Al₂GaBP₄ [#38] by HSE06 -> theoretical max. energy gap near EF 1.637 eV, theoretical occupied-unoccupied gap 1.637 eV
V₂ZnO₄ [#160], neutral vanadium vacancy (Vac(V)) (4-fold site), 28-atom host supercell by r2SCAN50 -> theoretical max. energy gap near EF 3.530 eV, theoretical occupied-unoccupied gap 3.530 eV, total spin magnetic moment of the cell 11 μ_B, highest spin magnetic moment among all atomic sites 1.659 μ_B
BaFe2P2O8 [R-3], Sn substituting for P, 12.5% Sn by vdW-DF-cx (remark: doubtful) -> theoretical max. energy gap near EF 0.219 eV [measured: undoped BaFe2P2O8 (R-3): optical gap = 1.5 eV (optical spectroscopy)]
Cd₄MgTe₅ [#160], bismuth substituting for tellurium (Bi(Te)) (site 4 of 5), on 1 of 20 sublattice sites by PBEsol+D3(BJ) (remark: doubtful: the moment doesn't fit the electron count, so bands are partly filled on this k-mesh) -> theoretical max. energy gap near EF 0.342 eV, theoretical occupied-unoccupied gap 0.000 eV
WO₃ [#113], aluminum substituting for tungsten (Al(W)), on 1 of 8 sublattice sites by HSE06 (remark: doubtful: the cell isn't fully relaxed) -> theoretical max. energy gap near EF 1.892 eV, theoretical occupied-unoccupied gap 1.892 eV, total spin magnetic moment of the cell 3 μ_B, highest spin magnetic moment among all atomic sites 0.914 μ_B [measured: undoped WO3 (phase not stated): band gap = 2.7 eV (indirect, approximate)]
NiCdF6 [R-3], Ag substituting for Cd, 1 in 4 by HSE06 (remark: doubtful) -> theoretical max. energy gap near EF 1.272 eV
HfLa₂SrO₆ [#146] by SCAN+rVV10 -> theoretical max. energy gap near EF 4.644 eV, theoretical occupied-unoccupied gap 4.644 eV
GaSnCsF₆ [#1], neutral fluorine vacancy (V(F)) (site 1 of 6), 27-atom host supercell by HISS -> theoretical max. energy gap near EF 2.141 eV, theoretical occupied-unoccupied gap 2.029 eV, total spin magnetic moment of the cell 1 μ_B
SnSr₂O₄ [#138], germanium substituting for tin (Ge(Sn)), on 1 of 4 sublattice sites by HISS (remark: doubtful) -> theoretical max. energy gap near EF 5.808 eV, theoretical occupied-unoccupied gap 5.808 eV [measured: undoped SnSr2O4 (Cmce): optical gap = 4.6 eV (roughly, at an unstated temperature, by optical absorption)]
KTlS [P21/m], neutral Tl-on-K antisite, 36-atom cell by r²SCAN -> theoretical max. energy gap near EF 1.941 eV, theoretical occupied-unoccupied gap 1.941 eV
In6GaAlN8 [P3m1] by PBEsol -> theoretical max. energy gap near EF 0.342 eV, theoretical occupied-unoccupied gap 0.342 eV
Cd5HgS3Se3 [P3m1], Zn substituting for Hg, 1 in 4 by PBE0 -> theoretical max. energy gap near EF 1.922 eV, theoretical occupied-unoccupied gap 1.922 eV
Pt₄SnS₁₀ [#2], indium substituting for platinum (In(Pt)) (site 2 of 2), on 1 of 8 sublattice sites by HSE06 -> theoretical max. energy gap near EF 1.290 eV, theoretical occupied-unoccupied gap 0.000 eV
NbCu₃S₂Te₂ [#35], neutral copper-on-niobium antisite defect (Cu(Nb)), 32-atom host supercell by r²SCAN -> theoretical max. energy gap near EF 0.923 eV, theoretical occupied-unoccupied gap 0.000 eV
ilmenite-type LiNbO3 [R-3], Ga substituting for Li, 1 in 8 by DD-r2SCANH -> theoretical max. energy gap near EF 3.339 eV, theoretical occupied-unoccupied gap 3.212 eV [measured: undoped LiNbO3 (R3c): optical gap = 3.81 eV (optical absorption)]
BiSb₅Se₂Te₇ [#156], arsenic substituting for selenium (As(Se)) (3-fold site), on 1 of 6 sublattice sites by HSE06+D3(BJ) -> theoretical max. energy gap near EF 0.404 eV, theoretical occupied-unoccupied gap 0.000 eV